Simulation summary

With DFT-LDA, we obtain for a sheet of zirconium ditelluride (P-3m1) (3 layers thick) a N(E) within ~0.2 eV of EF of 0.331 states/eV per atom. With DFT (PBE), we obtain for the (001) surface of rock-salt ScN (Fm-3m) (13.5 Å film) a mean NN distance of 2.216 angstrom, a geometric slab thickness excluding atomic radii of 11.20 angstrom and a shortest interatomic distance d_min of 2.184 angstrom. With PBE+D3(BJ), we obtain for WMoS2Te2 (P3m1) a unit-cell parameter a of 3.314 angstrom and a unit-cell parameter c of 12.77 angstrom. With RPBE, we obtain for the (11-20) GaAlN2 surface (P3m1) (t_film = 6.3 Å) an E_vac − E_CBM of 3.3 eV. Calculations on In2SeS (R3m) with BLYP+D3 yield a V/N of 30 A^3/atom. With GLLB-SC, we obtain for the (0 1 0) SnGe3Te4 surface (Cm) (t_film = 6.3 Å) a theoretical band gap of 0.7 eV. With DFT (r2SCAN), we obtain for the (10-10) ditantalum nitride surface (P-31m) (t_film = 4.6 Å) (remark: doubtful: it includes the strain energy of another functional's geometry) a surface formation energy of 2.9 J m-2. Calculations on InTe (Fm-3m) with revPBE yield a N(E) within ~0.2 eV of EF of 0.528 states/eV per atom and a mean Fermi velocity ⟨vF⟩ of 8.815 10⁵ m/s. With DFT (PBEsol), we obtain for the (001) surface of rock-salt PbSe (Fm-3m) (12.2 Å film) a valence band maximum below the vacuum level of 4.4 eV. With DFT (PBEsol), we obtain for LiMnAs (P4/nmm) a N(E) within ~0.4 eV of EF of 0.208 states/eV per atom and a highest spin moment of any atom of 3.434 μ_B. Experiment gives it an ordered moment of 3.72 μB (tetragonal, antiferromagnetic, for Mn, 1.6 K, neutron powder diffraction). With DFT-LDA, we obtain for As_Te (next to 3 Mo) in WMoS3Te (P3m1) (doped with 16.7% arsenic) (remark: doubtful) a net spin magnetization integrated over the cell of 0.000 μ_B and a highest spin moment of any atom of 0.000 μ_B. Calculations on neutral V_Ni in Be4NiSi (F-43m) (24-atom host supercell, chemical potentials taken from the elemental phases) with MACE-MPA-0 (machine-learned potential) yield a formation energy E_f of 2.3 eV.